DFT results

Within PET-OMat-S (machine-learned potential), Cu3In (P-3m1, No. 164) (at 2 GPa) is found to have a cell volume per atom of 14.7 A^3/atom.
Within AM05, CsCl-type TiCo (-0.75% uniaxial strain along [111]) (remark: doubtful) is found to have a cell volume per atom of 12.5 A^3/atom.
LiAlZr2O6 (P4/mmm, No. 123) was studied in r2SCAN, where its cell volume per atom equals 13.2 A^3/atom.
Experiment gives PbHfO3 (Pbam) a volume of 14.12 Å³/atom (diffraction). Within PBE, cubic PbHfO3 is found to have a cell volume per atom of 14.3 A^3/atom.